Calculated properties

crystal, space group, system, functional, remark, result, lab value
MnS, R-3m, -, GGA-PBE, -, largest spin moment on one atom 4.143 μB, "MnS (α, Fm-3m): ordered moment = 5 μB (for Mn, 4.2 K)"
GaInN2, Pmn21, "(100) slab, film 6.8 angstroms in thickness", HSE06@PBE, -, electron affinity 4.49 eV, -
β-As2BaZn2, I4/mmm, "(101) slab, film 7.8 angstroms in thickness", PET-MAD-S 1.6 (machine-learned potential), -, surface energy 0.62 J/m2, -
NbSSe3W, Pm, -, PBE+D3(BJ), -, energy of formation -0.78 eV/atom, -
C2HfTa, R-3m, "F_C defect, sublattice concentration 1/14", PET-MAD-S 1.6 (machine-learned potential), -, substitution energy -2.28 eV, -
wolfram (W), -, -, EAM (force field), -, volume 15.9 Å³/atom, volume = 15.85 Å³/atom (diffraction)
gallium mononitride (GaN), -, "Si_Ga defect, 5.56% Si substitution", PBE+D3(BJ), -, calculated widest gap near the Fermi level 1.771 eV; calculated gap between filled and empty levels 0.000 eV, "undoped GaN (wurtzite, P63mc): band gap = 3.5 eV"
AlGaInSb3, Imm2, "Ga_In^{×} defect, 30 atoms/cell", B3LYP, -, calculated widest gap near the Fermi level 1.402 eV; calculated gap between filled and empty levels 1.402 eV, -
HfO8TiV2, Cm, "Vac_V^{×} defect (5-fold site), 36 atoms/cell", GGA-PBE, -, net spin moment of the cell 1 μB; largest spin moment on one atom 0.789 μB, -
BiS3Sb3Te3, Cm, "Ge_Sb defect (site 3 of 3), sublattice concentration 1/9", GGA-PBEsol, -, calculated widest gap near the Fermi level 0.595 eV; calculated gap between filled and empty levels 0.000 eV, -
Hf2N2O, C2/c, "(001) slab, film 4.8 angstroms in thickness", r²SCAN, -, mean distance to the nearest neighbour 1.978 Å; distance between the film's outermost nuclei 3.563 Å; shortest distance between two atoms 1.939 Å, -
SeSiZn3, P3m1, "two-dimensional (2D) nanosheet, 3-layer slab", DFT-LDA, -, density of states within about 0.2 eV of the Fermi level 0.179 states/eV per atom, -
E-phase NiSiTi, -, "(001) slab, film 13.9 angstroms in thickness", r²SCAN, -, surface energy 2.84 J/m2, -
zinc-blende AlP, F-43m, "(110) surface, 9.7 Å film", GGA-PBEsol, -, mean distance to the nearest neighbour 2.346 Å; distance between the film's outermost nuclei 8.111 Å; shortest distance between two atoms 2.323 Å, -
ZrTiN2, P-6m2, "(11-20) surface, 6.1 Å film", GGA-PBEsol, -, surface energy 2.72 J/m2, -
Ge2NiPd, Pmn21, "(010) slab, film 11.2 angstroms in thickness", optB86b-vdW, -, density of states within about 0.2 eV of the Fermi level 0.439 states/eV per atom, -
MoSeTe, P-6m2, "As_Se defect, 25% As substitution", HSE, -, calculated gap between filled and empty levels 0.000 eV, -
Lu2IrAgBi2, R3m, "Pt substituting for Ag, 1 in 4", GGA-PBEsol, -, lattice constant a 4.666 Å; lattice constant c 22.85 Å; mean distance from the doped site to its 8 nearest neighbours 2.858 Å; change in volume per atom -0.787 %, -
As2Co2Th, P4/nmm, "(100) slab, film 6.2 angstroms in thickness", r²SCAN, -, calculated band gap 0.00 eV, -
Pb6S5Se, P-3m1, "(10-10) surface, 7.3 Å film", GGA-PBEsol, -, surface energy 0.42 J/m2, -
PtSe4Ta, P-3m1, "Cr_Pt defect, sublattice concentration 1/4", rev-vdW-DF2, -, lattice constant a 3.573 Å; lattice constant c 11.83 Å; mean distance from the doped site to its 6 nearest neighbours 2.495 Å; change in volume per atom -1.706 %, -
B4ThW, Cmmm, "(010) slab, film 9.6 angstroms in thickness", r²SCAN, -, density of states within about 0.2 eV of the Fermi level 0.368 states/eV per atom, -
NbSe8W3, P-6m2, -, r²SCAN, -, density of states within about 0.4 eV of the Fermi level 0.229 states/eV per atom, -
Fe2CoMn, P4/mmm, -, GGA-PBEsol, -, net moment 1.84 μB/atom, -
GeNiPtSi, P21, "(100) slab, film 14.6 angstroms in thickness", GGA-PBE, -, density of states within about 0.2 eV of the Fermi level 0.447 states/eV per atom, -
As2Sb2Se3Te3, Cm, "V_Te^{×} defect (site 2 of 3), 30 atoms/cell", DFT-LDA, -, calculated widest gap near the Fermi level 0.277 eV; calculated gap between filled and empty levels 0.277 eV, -
α-C2N3Rb, -, "(100) slab, film 8.6 angstroms in thickness", GGA-PBEsol, -, surface energy 0.17 J/m2, -
C4CdN4S4Zn, I-4, "V_C^{×} defect, 28 atoms/cell", HSE06@PBE, doubtful, calculated widest gap near the Fermi level 2.186 eV, -
GeNi2Si, Pmc21, -, PET-OMat-S (machine-learned potential), -, bulk modulus 148 GPa, -
AlAs2B, P-4m2, "As_Al^{×} defect, 32 atoms per supercell, pure elements as reference", GGA-PBE, -, defect formation energy 2.27 eV, -
ZrS2, P63/mmc, "sheet, 2 layers", PBE+D3(BJ), -, cleavage energy 0.41 J/m2, -
dimagnesium silicide (Mg2Si), -, "(111) thin film, roughly 15 Å in thickness, outermost Mg sites occupied by Pb", GGA-PBEsol, -, mean distance to the nearest neighbour 2.758 Å; height between the outermost atoms 13.63 Å; distance from a replaced site to the nearest atom of the rest of the film 2.922 Å, -